First-principles data

Y3GaGe in Pnma, no. 62 | r2SCAN meta-GGA | average volume per atom 27 Å³/atom
LaTe3 in Cmcm, no. 63 | rev-vdW-DF2 | average volume per atom 32 Å³/atom
NbVCl4F2 in C2/m | r2SCAN+U | average volume per atom 22 Å³/atom
spinel CuZr2S4 | r2SCAN+rVV10 | average volume per atom 20 Å³/atom
U3Pt3Sb4 in I-43d | DFT (PBE) | average volume per atom 23 Å³/atom
H4P3O2Br7 in P1, no. 1 | r2SCAN+rVV10 | average volume per atom 24 Å³/atom
BaHo2ZnO5 in I4/mcm, no. 140 | DFT (PBE) | average volume per atom 14 Å³/atom [observed: BaHo2ZnO5 (Pnma): volume 13.85 Å³/atom (diffraction)]
U2BN in R-3m | r2SCAN meta-GGA | average volume per atom 14 Å³/atom
Y5NiPb3 in P63/mcm, no. 193 | r2SCAN meta-GGA | average volume per atom 27 Å³/atom
VSe in P63/mmc, no. 194, spin polarisation off | r2SCAN+rVV10 | average volume per atom 15 Å³/atom [observed: VSe (P63/mmc): volume 16.59 Å³/atom (diffraction)]
Mg2GeSe4 in I-4, no. 82 | HSEsol | average volume per atom 25 Å³/atom
CaBe2F6 in C2 | HSE06 hybrid DFT | average volume per atom 13 Å³/atom